HSE06+D3(BJ) gives hexagonal TiSe2 (space group P6_3mc) (+1.6% biaxial strain in the (0001) plane) (remark: doubtful) a calculated smallest direct gap of 0.671 eV. In experiments on TiSe2 (P-3c1), the band gap is 0.09 eV (film, 3 layers, 10 K, ARPES).

PBEsol+D3(BJ) predicts that monoclinic C3H6N6O5 (space group P2_1/c) has a calculated smallest direct gap of 2.085 eV.

HSE06+D3 predicts that C6H17SbN2O5 (space group P-1) (on the lattice of C6H17AsN2O5) has a calculated smallest direct gap of 4.211 eV.

revPBE0 gives trigonal BaAl2Zr2O8 (space group P-3) a calculated smallest direct gap of 6.962 eV.

TM gives GaAlSb2 (space group P3m1) a calculated smallest direct gap of 0.428 eV.

HSE12s predicts that monoclinic TlSeS (space group P2_1/c) (remark: doubtful: the cell's symmetry or starting geometry may have kept it from a lower structure) has a calculated smallest direct gap of 1.567 eV.

HSE predicts that rhombohedral MgCd2Hg2Se5 (space group R3m) has a calculated smallest direct gap of 0.849 eV.

vdW-DF3-opt2 gives orthorhombic CH3Cl (space group Cmc2_1) (at 4.5 GPa) a calculated smallest direct gap of 5.639 eV.

HSE predicts that monoclinic Ga2Si2S7 (space group C2/m) has a calculated smallest direct gap of 2.249 eV.

mBEEF gives YVIr2Sb2 (space group Pmn21) a calculated smallest direct gap of 0.972 eV.

PBEsol+D3 gives monoclinic BaSb3 (space group P2_1/c) (-3.6% biaxial strain in the (001) plane) a calculated smallest direct gap of 0.645 eV.

r2SCAN50 gives monoclinic YNaSn2S4 (space group P2/m) a calculated smallest direct gap of 3.324 eV.

GGA-PBEsol predicts that monoclinic ScBiO3 (space group Cc) has a calculated smallest direct gap of 2.738 eV.

SCAN0 gives tetragonal Hg2GeS4 (space group I-42m) a calculated smallest direct gap of 2.825 eV and a median energy of the optical transitions of 6.955 eV.

WC gives orthorhombic CN (space group Pnnm) (at 8 GPa) a calculated smallest direct gap of 4.729 eV.

TASK gives COTe (space group R3m) (-1% uniaxial strain along [11-20]) a calculated smallest direct gap of 4.130 eV.

mBJ gives trigonal Hg5ZnSe5Te (space group P3) (+3% biaxial strain in the (0001) plane) a calculated smallest direct gap of 0.370 eV.

GW (G₀W₀@r2SCAN) predicts that orthorhombic Ba3ZrTi2O9 (space group Amm2) (-0.5% biaxial strain in the (001) plane) has a calculated smallest direct gap of 3.728 eV.

HISS predicts that trigonal AgGaS2 (space group P3m1) (-3% uniaxial strain along [11-20]) has a calculated smallest direct gap of 2.232 eV and a hole mass (harmonic mean over directions) of 0.692 m_e. Experiment gives unstrained AgGaS2 (I-42d) a band gap of 2.73 eV.

HSE gives CsLiZnTe2 (space group I-4m2) a calculated smallest direct gap of 2.530 eV and a hole mass (harmonic mean over directions) of 0.471 m_e.

HSEsol predicts that trigonal MgZn5Se2Te4 (space group P3m1) has a calculated smallest direct gap of 1.617 eV.

HSE predicts that monoclinic Te2SeSO8 (space group Cm) (+1% uniaxial strain along [010], other dimensions held) has a calculated smallest direct gap of 4.218 eV.

GW (G₀W₀@HSE06) predicts that ferrocene (C10H10Fe) (space group P2_1/c) has a calculated smallest direct gap of 5.458 eV.

HSE gives rhombohedral GeC (space group R3m) (on the lattice of SiC) a calculated smallest direct gap of 4.706 eV.